Computed values

r²SCAN predicts that SnGePAs in R3m has an average volume per atom of 25.0 Å^3/atom.

GGA-PBEsol gives wurtzite BP ((10-10)-plane biaxial strain: +0.5%) an average volume per atom of 11.6 Å^3/atom. In the lab, unstrained BP (F-43m) shows a volume of 11.68 Å³/atom (diffraction).

LDA gives GaAu2Ti3 in No. 123 an average volume per atom of 15.5 Å^3/atom.

HSE gives La4Pd3O8 in I4/mmm an average volume per atom of 14.6 Å^3/atom.

HSE predicts that Zn2BeMnO4 in No. 121 has an average volume per atom of 10.7 Å^3/atom.

HSE predicts that rutile SnO2 (-1% axial strain in the [001] direction) has an average volume per atom of 12.0 Å^3/atom. In the lab, unstrained SnO2 (P42/mnm) shows a volume of 11.91 Å³/atom (diffraction).

GGA-PBEsol gives SrCu2Te2 in I4/mmm (-2.4% uniaxial strain along [100]) an average volume per atom of 23.1 Å^3/atom.

HSE predicts that ZnRu2W in No. 225 (at 7.5 gigapascals) has an average volume per atom of 13.6 Å^3/atom.

PET-OMAD-S (machine-learned potential) gives Al3BN4 in No. 215 an average volume per atom of 9.2 Å^3/atom.

HISS predicts that TaHfGe in No. 129 has an average volume per atom of 18.1 Å^3/atom.

r²SCAN gives ZnCu2Br4 in No. 111 an average volume per atom of 25.2 Å^3/atom.

SevenNet-0 (machine-learned potential) predicts that Mn4Pd3Pt in No. 139 (remark: doubtful: it relaxed to a cell whose proportions differ from the given one's by over 8%) has an average volume per atom of 15.3 Å^3/atom.

HSE predicts that Pt2AuLi3 in P4/mmm (at 3 GPa) has an average volume per atom of 13.4 Å^3/atom.

r²SCAN gives Ni2PdW in No. 119 an average volume per atom of 12.7 Å^3/atom.

MS0 predicts that Mg4SrK in No. 216 has an average volume per atom of 32.7 Å^3/atom.

GGA-PBEsol predicts that Ga4BAs5 in No. 119 (+1% axial strain in the [100] direction) has an average volume per atom of 20.8 Å^3/atom.